First-principles data

Compound  Symmetry  experiment  Functional  Result
Hg3 Te4 Tl2  C2/c  -  HSE06 hybrid DFT  unit cell dimension a 13.171 Å; lattice constant b 7.358 Å; unit cell dimension c 14.456 Å; unit cell parameter beta 116.43 degrees
MgNi3C  Pm-3m  a = 3.812 Å (cubic anti-perovskite)  PBE+D3  unit cell dimension a 3.778 Å
full-Heusler Ru<sub>2</sub>TiSn  -  -  BEEF-vdW  unit cell dimension a 6.309 Å
witherite (barium carbonate)  -  a = 6.428, b = 5.316, c = 8.892 Å (diffraction, on the paper's own axes)  revTPSS  unit cell dimension a 6.483 Å; lattice constant b 5.324 Å; unit cell dimension c 8.935 Å
K3 Na1 Se8 Sn3  P4/nbm  -  r2SCAN meta-GGA  unit cell dimension a 8.239 Å; unit cell dimension c 13.799 Å
rocksalt cesium hydride  -  a = 6.38 Å (NaCl type (B1))  DFT (PBE)  unit cell dimension a 6.434 Å
EuO  Fm-3m  a = 5.143 Å (rock-salt)  vdW-DF3-opt2  unit cell dimension a 5.006 Å
potassium hexaboride (KB<sub>6</sub>)  Pm-3m  a = 4.233 Å (cubic)  r²SCAN+D4  unit cell dimension a 4.200 Å